First-principles data

According to r2SCAN, Mg₃Cu₄Be₅ [#1] has a net spin moment of 0.0 Bohr magnetons per atom.
At the r2SCAN level, Ba₂Eu₂Cu₂Ti₂O₁₁ [#123] (remark: the magnetic order is undecided) shows a net spin moment of 0.6 Bohr magnetons per atom.
At the HSE06 level, sodium bismuth sulfide (NaBiS₂) [#141] shows a calculated bandgap of 1.2 eV. Experimentally, NaBiS2 (alloy, Fm-3m) has a band gap of 1.4 eV (nanostructure, optical absorption).
At the r2SCAN level, NaCa₂In [#225] shows a mass per unit volume of 2.95 g/cc, an E_compound − E_competing phases of 12 meV/atom, an atomization energy per atom of 2.25 eV per atom and a DOS at EF of 0.43 per eV per atom.
At the r2SCAN level, Nb₂GaB₂ [#127] shows a formation energy per atom of -0.4 eV per atom.
According to r2SCAN+rVV10, CdPdCl₆ [#5] has an energy cost of Cl₂ loss of 0.85 eV per molecule and a relative mass loss Δm/m0 for the first Cl₂ release step of 8.2 %.
According to r2SCAN+U, CaMnCl₄ [#43] has a largest altermagnetic band splitting of 0.35 eV, a mean altermagnetic band splitting of 0.046 eV and an energy by which the lowest altermagnetic ordering is favored over its best non-AM competitor of 2.5 meV per magnetic atom.
At the the RPA on formation and cohesion (on PBEsol's orbitals) level, MgZrAs₂ [#166] shows a RPA cohesive energy of 4.15 eV per atom.
At the r2SCAN level, hafnium oxysulfide (HfOS) [#166] shows a net spin moment of 0.0 Bohr magnetons per atom.
At the rev-vdW-DF2 level, Th₂AsP₂ [#129] shows a cell volume per atom of 24 Å3/atom.
According to r2SCAN+U, Cr₂RhO₄ [#227] has a maximum on-site magnetic moment of 2.42 μB, a magnetization of 0.45 T and an E(lowest non-FM order) − E(FM) of -130 meV per magnetic atom.
At the PBE level, Mg2Ag [Pnma] shows a bulk modulus K of 51 GPa.
According to r2SCAN, L10 AgAu [P4/mmm] has a bulk modulus K of 128 GPa.
According to PBE against the same mixture, K₄TeI₂ [#91] (compare: mixture) has a PBE energy relative to the mixture of competing phases of 66 meV/atom.
At the r2SCAN+rVV10 level, Rb4I3Br [R-3m] shows a cell volume per atom of 40 Å3/atom.
At the PET-OMATPES, in a cluster expansion on structures that the potential relaxed and DFT didn't level, LiLa2FeO6 [R-3] (pair: Fe Li) (remark: or higher) shows an order–disorder transition temperature from an MLIP-based cluster expansion of 4000 K and a temperature for complete loss of chemical long-range order from an MLIP cluster expansion (CE) of 4000 K.
According to r2SCAN+rVV10, Hf₂TeBr₆ [#2] (remark: the crystal is unstable) has a reaction energy for loss of bromine as a solid of 1.30 eV per atom.
According to r2SCAN+rVV10, KTiSb [#129] has a formation energy per atom of -0.5 eV per atom.
According to r2SCAN, NaCrGe₂O₆ pyroxene has a mass per unit volume of 4.60 g/cc, an E_compound − E_competing phases of -3 meV/atom and an atomization energy per atom of 4.97 eV per atom.
At the r2SCAN level, TaW₂Ni₂C₃ [#139] shows a mass per unit volume of 13.56 g/cc, an atomization energy per atom of 7.04 eV per atom and a DOS at EF of 0.30 per eV per atom.
According to r2SCAN, LuTaN₂ [#194] has a calculated bandgap of 0.0 eV.
At the r2SCAN+rVV10 level, Pb₇Hg₃S₁₀ [#12] shows a mass per unit volume of 7.65 g/cc, an E_compound − E_competing phases of 22 meV/atom and an atomization energy per atom of 3.26 eV per atom.
According to r2SCAN+U, Mn₂HF₃ [#4] has a cell volume per atom of 12 Å3/atom.
At the r2SCAN level, CsMn₂Au₄Zn₂ [#12] shows a maximum on-site magnetic moment of 4.11 μB, a magnetization of 0.00 T, a magnitude of the spin polarization at the Fermi level of 0.0 % and an E(lowest non-FM order) − E(FM) of -91 meV per magnetic atom.